DFT results

NbN, (11-20) film, about 7 Å thick, with Mo for the outermost Nb by DFT-PBEsol => workfunction 4.61 eV
MoWSe<sub>2</sub>Te<sub>2</sub> (P3m1), neutral Mo vacancy defect, 24-atom cell, from the pure elements by PET-OMAD-S (machine-learned potential) (remark: doubtful: it includes the strain energy of another functional's geometry) => defect formation enthalpy ΔH<sub>f</sub> 3.34 eV
Ga<sub>2</sub>InN<sub>3</sub> (Cmc2<sub>1</sub>) by PW91 => calculated min. direct gap 1.100 eV
SrSi<sub>2</sub> (I4<sub>1</sub>/amd) by DFT (LDA) => average DOS within approximately ±0.2 eV of the Fermi level 0.264 states/eV per atom
MgW (Cmmm), neutral W vacancy, under -1.5% of biaxial strain in the (001) plane, 36-atom cell, Mg-rich by PET-OMAD-S (machine-learned potential) => defect formation enthalpy ΔH<sub>f</sub> 2.57 eV
Al<sub>4</sub>AuPd (R-3m), (11-20) surface, 6.4 Å film by DFT (LDA) => calculated band gap E<sub>g</sub> 0.00 eV
3R-GaSe, sheet, 3 layers by DFT (r2SCAN) => ionization potential (IP) 5.62 eV; vs measured: GaSe (P-6m2): ionisation energy = 5.4 eV (ultraviolet photoemission in ultrahigh vacuum)
Hf6CN5 (C2/m), (100) surface, 6.8 Å film by DFT-PBEsol => workfunction 2.31 eV
InSbSTe2 (R3m), Bi substituting for Te (6-fold site), 1 in 14 by MACE-MPA-0 (machine-learned potential) (remark: doubtful: it includes the strain energy of another functional's geometry) => energy of substitution 0.98 eV
AuInS<sub>3</sub> (Cc) by PET-MAD-S 1.6 (machine-learned potential) => G<sub>Hill</sub> 16.07 GPa, Hill Young's modulus E<sub>H</sub> 39.50 GPa, Hill-averaged Poisson ratio 0.229, v<sub>L</sub> (polycrystal) 2.856 km s⁻¹, S-wave velocity of the polycrystalline material 1.693 km s⁻¹, θ<sub>D</sub>^el 193.1 K
MgO (Fm-3m) by DFT-PBEsol => V/N 9.6 A^3/atom; vs measured: volume = 9.31 Å³/atom (296 K, diffraction)
2H-WTe<sub>2</sub>, sheet, 2 layers by rSCAN => ionization potential (IP) 4.81 eV
NiPdFeMn (Pmm2), (110) surface, 8.5 Å film by DFT-PBEsol => average DOS within approximately ±0.2 eV of the Fermi level 0.824 states/eV per atom, spin polarisation near the Fermi level -53.63 %, maximum site-projected spin moment 3.681 μB
ferroelectric LiTaO3 (R3c), (11-20) surface, 10.4 Å film by revPBE (remark: doubtful: it includes the strain energy of another functional's geometry) => γ<sub>surf</sub> 1.05 J m⁻²
ZrHfO<sub>4</sub> (Pc), (010) surface, 15.1 Å film by DFT-PBEsol => γ<sub>surf</sub> 1.90 J m⁻²
Pb<sub>2</sub>TeS (P4/mmm), (110) surface, 12.6 Å film by DFT-PBE => CBM depth below vacuum 3.85 eV
SnGe2 (Imm2), (010) surface, 6.4 Å film, hydrogen-capped by DFT-PBE => surface formation energy with respect to the bulk and H<sub>2</sub> molecules 0.427 J m⁻²
Al<sub>5</sub>Ni<sub>4</sub>Co (P4/m), (110) surface, 4.6 Å film by DFT-PBE => workfunction 4.36 eV
HgZn2S2Se (Imm2) by Stillinger-Weber (force field) (remark: without LO-TO splitting) => maximum zone-center phonon frequency (no LO-TO splitting) 447 cm-1
ZnLi (Pm-3m), (110) surface, 17.2 Å film by DFT-PBE => workfunction 3.37 eV
MoWCa<sub>2</sub>O<sub>8</sub> (C2), substitutional Y impurity at the Ca site (site 1 of 2), 1 in 4 by DFT-PBE => energy of substitution -0.11 eV
Ni<sub>3</sub>CoSi<sub>8</sub> (Pm-3m), substitutional Mn impurity at the Ni site, 1 in 6 by DFT-PBEsol => a-axis length 5.353 Å, doped-site bond distance d<sub>avg</sub>, averaged over the 8 nearest neighbours 2.296 Å, relative change in volume per atom -0.015 %
TiZrN<sub>2</sub> (Pmmn), (010) surface, 8.8 Å film by WC => average DOS within approximately ±0.2 eV of the Fermi level 0.420 states/eV per atom
C54 TiGe<sub>2</sub>, (010) surface, 8.5 Å film by DFT-PBEsol => calculated band gap E<sub>g</sub> 0.00 eV; vs measured: bulk TiGe2 (Fddd): band gap = 0 eV (metallic, no gap)
Li<sub>2</sub>CsCl<sub>3</sub> (Cmcm), substitutional Zn impurity at the Li site, 1 in 8 by revPBE => net spin magnetisation per cell 1 μB, maximum site-projected spin moment 0.582 μB
HfZrSe4 (C2/m), sheet, 1 layer by PET-MAD-S 1.6+D3(BJ) (machine-learned potential) => cleavage energy 0.34 J m⁻²
Mo<sub>2</sub>Ti<sub>3</sub>Hf<sub>3</sub>N<sub>4</sub> (C2) by DFT (r2SCAN) => V/N 13.7 A^3/atom
Al<sub>5</sub>As<sub>4</sub>Sb (R3m), substitutional Hg impurity at the Al site (site 1 of 5), 1 in 20 by DFT-PBEsol => a-axis length 4.081 Å, unit cell dimension c 50.53 Å, doped-site bond distance d<sub>avg</sub>, averaged over the 4 nearest neighbours 2.621 Å, relative change in volume per atom 0.631 %
Al<sub>2</sub>GaAs<sub>3</sub> (P3m1), (11-20) surface, 10.0 Å film by HSE06@PBE => CBM depth below vacuum 4.24 eV
Ti<sub>5</sub>La<sub>4</sub>Te<sub>3</sub>O<sub>24</sub> (P1) by B3LYP => calculated widest band gap in the vicinity of the Fermi level 3.194 eV, calculated occupied-unoccupied gap 3.194 eV
In<sub>2</sub>NP (P3m1), (11-20) surface, 5.7 Å film by DFT-PBEsol => CBM depth below vacuum 4.62 eV
KAsF<sub>6</sub> (R-3), (11-20) surface, 11.1 Å film by DFT (r2SCAN) => ionization potential (IP) 10.09 eV